First-principles data

1. C₆H₁₆O₄P₂ in P1̄, at 8 GPa: rVV10 V/N 7 Å³/atom; vs experiment: C6H16O4P2 (P-1) at ambient pressure: volume = 9.21 Å³/atom (294 K, diffraction)
2. Ba₂Ni₂Pd₂Sb₃ in I4̄m2: PET-OMat-S (machine-learned potential) V/N 25 Å³/atom
3. Ta₂MoS₅Se in Cm: r2SCAN+D3(BJ) V/N 19 Å³/atom
4. Cu2CdSnSeTe3 in Cm, -2% uniaxial strain along [100]: r²SCAN V/N 29 Å³/atom
5. Ca₅CrSe₆ in C2/m: r²SCAN V/N 25 Å³/atom
6. ordered SnCdSe₁.₅Te₀.₅ in C2/m, at 1 GPa: PBEsol V/N 25 Å³/atom
7. wurtz-kesterite Li₂ZnSnS₄: PBEsol V/N 21 Å³/atom
8. B2 TiRu, +1.5% uniaxial strain along [111]: AM05 V/N 14 Å³/atom; vs experiment: unstrained TiRu (Pm-3m): volume = 14.47 Å³/atom (diffraction)
9. Sn2Ge3S5 in Immm: PBEsol V/N 21 Å³/atom
10. VPd₃ in P6₃/mmc: HISS V/N 15 Å³/atom; vs experiment: VPd3 (I4/mmm): volume = 14.34 Å³/atom (diffraction)
11. Ag₆Cu₃AlIn₂ in C2/m: r²SCAN V/N 16 Å³/atom
12. NaCuCdS₂ in P3m1, at 3 GPa: r²SCAN V/N 19 Å³/atom